When YInN2 in P4/mmm is calculated with MACE-MPA-0 (machine-learned potential), the softest optical mode frequency at q = 0 (negative if unstable) is 105.8 cm-1.

When SrRuO$_3$ in I4/mcm is calculated with MS2, the density of states within about 0.2 eV of the Fermi energy is 0.266 states/eV per atom, the spin polarization near the Fermi level is -76.47 % and the max. atomic spin moment m$_s$ is 1.358 Bohr magnetons. In experiments on SrRuO3 (perovskite, Pnma), the ordered moment is 1.4 μB (for Ru, neutron diffraction).

We ran PET-OMat-S (machine-learned potential) on Co$_2$Ni$_3$CuAl$_6$ in Cm (-4.5% axial strain in the [001] direction) and found that its strain energy per atom is 17.13 meV/atom and its σ$_{uniaxial}$ (tensile > 0) is -10.41 GPa.

We ran MEAM (force field) on zinc-blende SiC and found that its relative energy E$_{rel}$ vs. the P63mc (form 1) polymorph is -4.27 meV/atom.

When ordered GaTe$_{0.5}$Se$_{0.5}$ in P-3m1 (-1.5% axial strain in the [1-100] direction) is calculated with MACE-MPA-0+D3(BJ) (machine-learned potential), the V/N is 26.8 Å³/atom.

When CoO in P42/mmc is calculated with DFT-PBEsol, the V/N is 9.2 Å³/atom. Experimentally, CoO (Fm-3m) has a volume of 9.65 Å³/atom (diffraction).

When wurtzite CdTe in P6$_3$mc is calculated with Stillinger-Weber (force field), the softest optical mode frequency at q = 0 (negative if unstable) is 53.37 cm-1.

When Ga$_5$PAs$_2$Sb$_2$ in Cm is calculated with mBJ, the hole effective mass (harmonic mean over directions) is 0.144 m₀.

When Mg$_2$ZnHgSTe$_3$ in Pmm2 is calculated with DFT (r2SCAN), the cell length a is 4.374 Å, the cell parameter along the b axis is 8.936 Å, the lattice parameter c is 6.103 Å, the crystal density is 5.078 g/cm³, the average nearest-neighbor distance is 2.595 Å and the shortest Zn–X distance (X in the first shell) is 2.500 Å.

We ran rev-vdW-DF2 on KNbO$_3$ in Pm-3m (-1.6% axial strain in the [111] direction) and found that its calculated minimum direct energy gap is 2.063 eV.

We ran DFT-PBEsol on Hf5NbN6 in C2/m (+1% uniaxial strain along [100]) and found that its calculated E$_{gap}$ is 0.00 eV.

When Ta$_2$Co in I4/mcm (under biaxial strain of +2% in the (001) plane) is calculated with DFT-PBE, the strain perpendicular to the (001) plane is -1.593 %.

When AgSbCl$_4$ in C2/m (under biaxial strain of +2% in the (100) plane) is calculated with PBE+D3(BJ), the cell length a is 11.60 Å, the cell parameter along the b axis is 4.022 Å, the lattice parameter c is 7.130 Å, the crystal density is 3.762 g/cm³, the average nearest-neighbor distance is 2.679 Å and the shortest Cl–X distance (X in the first shell) is 2.642 Å.

We ran DFT-PBE on NaLaTi$_2$O$_6$ in I-42m and found that its V/N is 11.8 Å³/atom.

When cubic SrTiO$_3$ is calculated with DFT-PBEsol, the formation energy per atom is -3.24 eV per atom. In experiments on SrTiO3 (Pm-3m), the formation enthalpy is -398.9 kcal/mol.

When NaCl-type BaO is calculated with DFT-PBEsol, the V/N is 21.0 Å³/atom.

When ordered RuCl1.5I1.5 in Amm2, No. 38 is calculated with rev-vdW-DF2, the crystal density is 5.235 g/cm³, the average nearest-neighbor distance is 2.498 Å, the cell length a is 5.845 Å, the cell parameter along the b axis is 11.27 Å, the lattice parameter c is 6.638 Å and the ⟨d$_{NN}$⟩ (Ru site, 8-fold coordination) is 2.627 Å.

We ran PET-OMat-S (machine-learned potential) on PdIn$_3$ in Pm-3m and found that its formation energy per atom is -0.10 eV per atom.

When Ta$_3$W$_2$Ru$_5$ in P2/m (under biaxial strain of +1% in the (001) plane) is calculated with DFT-PBE, the d$_{max}$ from Ru to its first coordination shell is 3.122 Å and the strain perpendicular to the (001) plane is -1.023 %.

We ran PBE+D3 on alpha-NaAlO$_2$ in R-3m (+1% strain along the [1-100] axis, no transverse cell relaxation) (remark: doubtful) and found that its hole effective mass (harmonic mean over directions) is 2.412 m₀.

We ran rev-vdW-DF2 on ZrSnS4 in P3m1 and found that its cell length a is 3.670 Å, its lattice parameter c is 23.55 Å, its crystal density is 4.089 g/cm³ and its average nearest-neighbor distance is 2.579 Å.

When RbLaF$_4$ in R-3m (under biaxial strain of -0.8% in the (0001) plane) is calculated with DFT (LDA) (remark: doubtful), the m$_e$* is 8.63 m₀.

When ordered Sn$_{0.5}$Si$_{0.5}$O$_2$ in F-43m is calculated with r2SCAN+D3(BJ)-ATM, the bulk modulus B$_0$ is 118 GPa.

When ordered Hf$_{0.5}$Ti$_{0.5}$O$_2$ in P-4m2 is calculated with DFT-PBE, the calculated E$_{gap}$ is 2.38 eV. In experiments on Hf0.5Ti0.5O2 (orthorhombic, Pbcn), the optical gap is 3.42 eV (film, as deposited, indirect allowed transition, XPS Hf:Ti 0.48:0.52, optical absorption).

We ran DFT-PBEsol on MnCoC$_2$O$_6$ in R-3 and found that its C$_{44}$ is 43.32 GPa, its max. atomic spin moment m$_s$ is 4.068 Bohr magnetons, its polycrystalline Poisson's ratio ν (Hill average) is 0.316, its longitudinal sound velocity v$_l$ (polycrystalline) is 6.628 km s⁻¹, its transverse elastic wave velocity in the polycrystal is 3.438 km s⁻¹ and its elastic-constant Debye temperature T$_D$ is 541.2 K.

When PbSrZr$_2$O$_6$ in P4/mmm (under 6 GPa) is calculated with PET-OMat-S (machine-learned potential), the V/N is 14.1 Å³/atom.

We ran DFT (LDA) on a two-dimensional crystal of SnPtSe$_4$ (biaxial strain ε$_∥$ = +1%) and found that its electron affinity χ is 4.89 eV.

When a sheet of W2S3Se (+1.5% uniaxial strain along a shortest lattice vector) is calculated with PBE0@PBE (remark: doubtful), the electron affinity χ is 2.92 eV.

When SiCl$_3$ in C2/m (shear strain of +2.25% between the [010] and [100] directions) is calculated with rev-vdW-DF2, the strain energy per atom is 0.296 meV/atom and the shearing stress (τ) is 0.143 GPa.

When hcp Zn in P63/mmc is calculated with vdW-DF, the calculated E$_{gap}$ is 0.00 eV. In experiments on Zn (P63/mmc), the band gap is 0 eV (a metal, no gap).

When LiZnSb in P6$_3$mc (+2.4% axial strain in the [010] direction) is calculated with DFT (LDA), the average transverse strain is -0.641 %.

When beta-MoGe2 in I4/mmm is calculated with PET-OMat-S (machine-learned potential), the V/N is 15.4 Å³/atom. Experimentally, MoGe2 (Pnma) has a volume of 15.65 Å³/atom (diffraction).